With DFT (PBE), we obtain for Ta$_5$N$_6$ (P6$_3$/mcm) (uniaxially strained by +0.5% along [11-20]) an a-axis length of 5.219 Å, a lattice parameter c of 10.44 Å, a density of 13.29 g/cm³, a mean NN distance of 2.154 Å, a d$_{min}$(N–first shell) of 2.140 Å and a largest N–ligand distance in the first coordination shell of 2.210 Å. Experimentally, unstrained Ta5N6 (hexagonal, P63/mcm) has a = 5.16, c = 10.27 Å (X-ray and neutron diffraction).
Calculations on V$_3$Ta$_2$Si (P6$_3$/mmc) with DFT (PBE) yield a magnetization M of 0.00 Bohr magnetons per atom.
With DFT (PBEsol), we obtain for Ba2LaAg3O6 (P4/mmm) (+4.5% biaxial strain in the (110) plane) a calculated E$_g$ of 0.00 eV.
With DFT (PBEsol), we obtain for GeO2 (C2/c) a d$_{min}$(O–first shell) of 1.722 Å and a largest O–ligand distance in the first coordination shell of 1.758 Å.
Calculations on WPO$_5$ (Pnma) (+1% (001) biaxial strain, out-of-plane dimension fixed) with DFT (PBEsol) (remark: doubtful) yield a near-Fermi-level density of states (DOS, window half-width ≈ 0.4 eV) of 0.371 states/eV per atom.
Calculations on Al$_4$GaP$_5$ (Cm) with MACE-MPA-0 (machine-learned potential) yield a formation energy from the elements of -0.59 eV atom⁻¹.
With SevenNet-0 (machine-learned potential), we obtain for PbCa$_2$BaO (P4/mmm) (biaxially strained by +0.5% in the (100) plane) a lowest optical phonon frequency at Γ (imaginary shown as negative) of 23.37 cm⁻¹.
Calculations on GeSiS2Se2 (P1) (P1 order with 67% unlike pairs) with DFT (LDA) yield an energy measured from that of the C2 ordering with an unlike-pair fraction of 67% of 0.467 meV atom⁻¹.
Calculations on Zn$_8$S$_7$Se (P3m1) with DFT (LDA) yield a cell volume per atom of 18.9 Å3/atom.
With DFT (r2SCAN), we obtain for W$_2$Ta$_2$S$_5$Se$_3$ (Cm) (remark: doubtful: it includes the strain energy of another functional's geometry) a formation energy from the elements of -0.92 eV atom⁻¹.
Calculations on RuMn (Amm2) with vdW-DF-C09 yield a calculated E$_g$ of 0.00 eV.
Calculations on rhombohedral BiAlO3 (R3c) with DFT (r2SCAN) yield an a-axis length of 5.369 Å, a lattice parameter c of 13.32 Å, a density of 8.504 g/cm³ and a mean NN distance of 1.961 Å. Experiment gives BiAlO3 (R3c) a = 5.375, c = 13.391 Å (powder) and a density of 8.201 g/cm³ (perovskite, from unit-cell volume).
With DFT (PBEsol), we obtain for ZnHgSSe (P3m1) a lowest optical phonon frequency at Γ (imaginary shown as negative) of 18.07 cm⁻¹.
With DFT (LDA), we obtain for CdCl$_2$ (R-3m) (+3% [0001]/[1-100] shear strain) a strain-induced change in total energy of 0.435 meV atom⁻¹ and a tangential stress of 0.194 GPa.
With DFT (PBE), we obtain for Pd$_6$GeSi$_2$ (P-6) (biaxially strained by +3% in the (0001) plane) (remark: doubtful: the k-mesh, or the interpolation on it, may be too coarse) a near-Fermi-level density of states (DOS, window half-width ≈ 0.2 eV) of 0.228 states/eV per atom.
With PET-MAD-S 1.6 (machine-learned potential), we obtain for AgLi$_5$Cl$_6$ (P-3m1) a formation energy from the elements of -1.84 eV atom⁻¹.
With DFT (PBEsol), we obtain for MgSnO$_2$ (P2$_1$/m) (biaxially strained by -1% in the (001) plane) an electron effective mass of 0.62 mₑ.
With DFT (PBE), we obtain for ZrHfH$_4$ (R-3m) a near-Fermi-level density of states (DOS, window half-width ≈ 0.4 eV) of 0.291 states/eV per atom.
Calculations on L11 PtCu (R-3m) with DFT (LDA) yield a mean Fermi velocity ⟨v$_F$⟩ of 7.548 10⁵ m/s.
Calculations on CdHg2Zn3O6 (Cm) (+3% biaxial strain in the (100) plane) with TPSS yield a strain-induced change in total energy of 6.174 meV atom⁻¹ and a direction-averaged in-plane stress σ$_{ip}$ (positive for tension) of 2.715 GPa.
With DFT (PBEsol), we obtain for W$_2$TaTi (Pmmm) a near-Fermi-level density of states (DOS, window half-width ≈ 0.2 eV) of 1.181 states/eV per atom and a mean Fermi velocity ⟨v$_F$⟩ of 4.723 10⁵ m/s.
With Stillinger-Weber (force field), we obtain for HgCd$_2$SeTe$_2$ (P3m1) a cell volume per atom of 31.8 Å3/atom.
With DFT (r2SCAN), we obtain for A15 V3Si (Pm-3n) (+2% biaxial strain in the (001) plane) a near-Fermi-level density of states (DOS, window half-width ≈ 0.2 eV) of 1.273 states/eV per atom.
With DFT (PBEsol), we obtain for Al$_2$MgO$_4$ (R3m) an a-axis length of 5.704 Å, a lattice parameter c of 14.09 Å, a density of 3.570 g/cm³, a mean NN distance of 1.868 Å and a minimum pair distance r$_{min}$ around Al sites of 1.823 Å. Measurements on Al2MgO4 (spinel, Fd-3m) find a density of 3581 kg/m³.